ordered Ga0.5Al0.5As (Cm, No. 8)
functional: PET-MAD-S 1.6 (machine-learned potential)
formation energy: -0.53 eV/atom

GeNiPdSi (Pm, No. 6), 1/1 SL
functional: DFT-LDA
formation energy: -0.43 eV/atom

MnCoPt3Ni3 (Pmmm), 2 + 2 superlattice
functional: PET-OMat-S (machine-learned potential)
volume: 13.0 Å³/atom

AlGaN6Sc4 (Pmmn, No. 59), 2/2 SL
functional: DFT (PBE)
formation energy: -1.40 eV/atom

As4In6NP (Pmm2, No. 25), 1/1 SL
functional: DFT-LDA
formation energy: -0.14 eV/atom

PtS2, sheet
functional: HSE06@PBE
electron affinity: 4.32 eV

BaAsP (P6/mmm), 1 + 1 superlattice
functional: DFT (PBE)
formation energy: -0.70 eV/atom

Ga2AlInN2As2 (P3m1), 2 + 2 superlattice
functional: DFT (PBEsol)
volume: 17.6 Å³/atom

Ga2InO6Sc (R3, No. 146), 1/1 SL
functional: DFT (PBEsol)
remark: doubtful
hole mass (harmonic mean over directions): 1.924 m_e

BaCaClN (R3m, No. 160)
functional: PET-MAD-S 1.6+D3(BJ) (machine-learned potential)
bulk modulus: 52 GPa

HgPbSe2 (P3m1, No. 156)
functional: DFT (PBEsol)
volume: 33.4 Å³/atom

GaSe, sheet, two layers, turned 180°, Se over a hollow
functional: HSE06 hybrid DFT
ionization energy: 5.90 eV

4H-Ag
functional: DFT (PBE)
volume: 17.9 Å³/atom
experiment: volume = 18.04 Å³/atom (diffraction)

CdInAlS4, sheet
functional: r2SCAN+rVV10
remark: doubtful: it includes the strain energy of another functional's geometry
formation energy: -0.91 eV/atom

AsBaCdF (P4/nmm, No. 129)
functional: DFT (PBE)
density: 5.953 g/cm³
mean distance to the nearest neighbour: 2.743 Å
lattice constant a: 4.454 Å
lattice constant c: 9.665 Å
mean distance from As to its 4 nearest neighbours: 2.809 Å
experiment: a = 4.401 Å (powder)

IrNiY (Imma, No. 74), 1/1 SL
functional: rSCAN
density of states within about 0.4 eV of the Fermi level: 0.767 states/eV per atom

CNNbTa (P3m1, No. 156), 3/3 SL
functional: DFT (PBEsol)
density of states within about 0.4 eV of the Fermi level: 0.471 states/eV per atom

CdF2, two-dimensional crystal, 2L, parallel, top-layer F over bottom-layer Cd
functional: DFT-LDA
binding energy of the two layers: 0.748 J/m²

Cd3S2SeTeZn (Pm, No. 6), 1/1 SL
functional: DFT (PBE)
density: 5.032 g/cm³
mean distance to the nearest neighbour: 2.549 Å
lattice constant a: 7.077 Å
lattice constant b: 4.260 Å
lattice constant c: 7.369 Å
β of the conventional cell: 90.02 °

MoS3SeW (P3m1, No. 156), 1/1 SL
functional: PBE+D3(BJ)
remark: doubtful
mean electron effective mass: 0.66 m_e

CoCu2Pt2RuTi2 (Pmmm, No. 47), 1/1 SL
functional: DFT (PBEsol)
mean distance from Ru to its 12 nearest neighbours: 2.682 Å

InScN2 (P3m1)
functional: DFT-LDA
calculated band gap: 1.48 eV

ordered ZnSe0.5S0.5 (P3m1, No. 156), 2/2 SL
functional: DFT-LDA
mean electron effective mass: 0.13 m_e

S2Se2SnZr (C2, No. 5), 1/1 SL
functional: DFT (PBE)
formation energy: -0.70 eV/atom

ordered AlAs0.5P0.5 (P3m1, No. 156), 3/3 SL
functional: DFT (PBEsol)
calculated band gap: 1.14 eV

HfN6Nb2Ti2Zr (P3m1, No. 156), 2/2 SL
functional: DFT (PBE)
remark: doubtful: it includes the strain energy of another functional's geometry
formation energy: -1.44 eV/atom

TiCrCoNiSb2 (R3m), 1 + 1 superlattice
functional: DFT (PBE)
net magnetic moment: 0.50 μB/atom

SSe2TeZn4 (Pm, No. 6), 2/2 SL
functional: PBE0
calculated band gap: 2.52 eV

Bi2S3, two-dimensional crystal, two stacked monolayers, same orientation, sulfur above deeper-lying sulfur
functional: HSE06@PBE
calculated smallest direct gap: 1.423 eV

MoS2Se2W (P-6m2, No. 187), 2/2 SL
functional: WC
mean electron effective mass: 0.63 m_e

AgAsBa (P6_3/mmc, No. 194)
functional: PET-MAD-S 1.6 (machine-learned potential)
shear modulus (Hill average): 32.80 GPa
Young's modulus (Hill average): 80.85 GPa
elastic constant C11: 108.3 GPa
elastic constant C12: 32.85 GPa
elastic constant C13: 25.62 GPa
elastic constant C33: 76.20 GPa

AsBr2PPd2 (P2_1, No. 4)
functional: DFT (PBE)
remark: doubtful: the gap is so narrow that the bands may be crossed or inverted
calculated band gap: 0.08 eV